SrLa₂SnO₆ in R3, -1% (0001) biaxial strain by MACE-MPA-0 (machine-learned potential) -> volume per atom 16 Å³ per atom
Cu₂CoSiTe₄ in I4̄2m by r²SCAN (remark: not the ground state) -> volume per atom 26 Å³ per atom
MgGaB4 in P6/mmm by r²SCAN -> D_calc 4.091 g/cc, average nearest-neighbor distance ⟨d_NN⟩ 2.002 Å, lattice parameter along the a axis 3.069 Å, lattice parameter c 6.832 Å, mean distance between the gallium site and the 12 closest atoms 2.432 Å
PtN2 in Pa-3, +1.6% biaxial strain in the (001) plane, other dimensions held by LDA (remark: doubtful) -> hole conductivity effective mass (directional harmonic mean) 0.235 mₑ
TiPt₄Al₃ in P4/mmm, lattice fixed to that of TiRu₄Al₃ by r²SCAN -> average nearest-neighbor distance ⟨d_NN⟩ 2.588 Å, mean distance between the platinum site and the 8 closest atoms 2.603 Å
L21 Ni₂CuSn by LDA -> DOS near E_F (about ±0.2 eV) 0.508 states/eV per atom, Fermi velocity averaged over the Fermi surface 6.536 10⁵ m/s
Pb₂HgS₂Te in Cm by r²SCAN -> effective mass of electrons 0.28 mₑ
LaAuO₂ in Pnnm, +1% (010) biaxial strain by MN12-SX -> calculated electronic band gap 3.5 eV
Pd₃Se₄ in Fd3̄m, lattice fixed to that of Mn₃Se₄ by PBEsol+DMFT -> highest long-lived on-site d-electron moment in the paramagnetic (PM) phase 0.050 Bohr magnetons, max. d-shell μ_inst 0.966 Bohr magnetons, quasiparticle mass renormalization 1.069
TiMoReS₆ in P3m1, at 4 GPa by rVV10 -> net magnetic moment μ 0.1 Bohr magnetons per atom
CoPdSi2 in P4mm by GGA-PBEsol -> single-crystal elastic constant C13 154.4 GPa, single-crystal elastic constant C33 291.7 GPa, single-crystal elastic constant C44 117.2 GPa, Hill-averaged Poisson ratio 0.377
B2 VRu in Pm-3m by rev-vdW-DF2 -> formation energy -0.2 eV atom⁻¹
Pt₆AgAu in P4/mmm, +3% (001) biaxial strain by r²SCAN -> lattice parameter along the a axis 4.106 Å, lattice parameter c 7.592 Å, D_calc 19.14 g/cc, average nearest-neighbor distance ⟨d_NN⟩ 2.793 Å, shortest bond length from Pt to its first coordination sphere 2.789 Å, distance from platinum to the furthest atom in its first coordination sphere 2.903 Å
HfMnAu₆ in C2/m by GGA-PBEsol -> lowest Γ-point phonon frequency excluding acoustic modes (imaginary reported as negative) 53.53 cm^-1
C₈H₈BrNO₂ in P2₁ by HSE06+D3(BJ) -> calculated minimum vertical band gap 3.606 eV
CsBi₂ in Fd3̄m, lattice fixed to that of RbBi₂ by MACE-MPA-0 (machine-learned potential) -> longitudinal sound velocity v_l (polycrystalline) 2.579 km/s, polycrystalline transverse sound velocity 1.261 km/s, θ_D from elastic constants 125.3 K; vs observed: unstrained CsBi2 (Fd-3m): Debye temperature = 123 K (single crystal, calorimetric, low-temperature specific heat)
Ge₂SSe₃ in Pm by HSE -> calculated electronic band gap 0.4 eV
Ti2ScN in R-3m by N12 -> calculated electronic band gap 0.0 eV
Fe₅Co₅PtNi in Imm2, +1% (001) biaxial strain by GGA-PBEsol -> volume per atom 11 Å³ per atom
BiInS₃ in Cmc2₁ by r²SCAN -> hole conductivity effective mass (directional harmonic mean) 0.754 mₑ
Ru₂Ta₂C₃ in C2/m by GGA-PBEsol -> volume per atom 12 Å³ per atom
Co₅RuCu in I4mm by GGA-PBEsol -> formation energy 0.1 eV atom⁻¹
copper(I) telluride (Cu₂Te) in Cmcm by LDA (remark: doubtful: it includes the strain energy of another functional's geometry) -> ΔE (vs. C2/m phase) 81.05 meV atom⁻¹
purple plague (AuAl₂) by HSE -> DOS near E_F (about ±0.2 eV) 0.258 states/eV per atom, Fermi velocity averaged over the Fermi surface 12.89 10⁵ m/s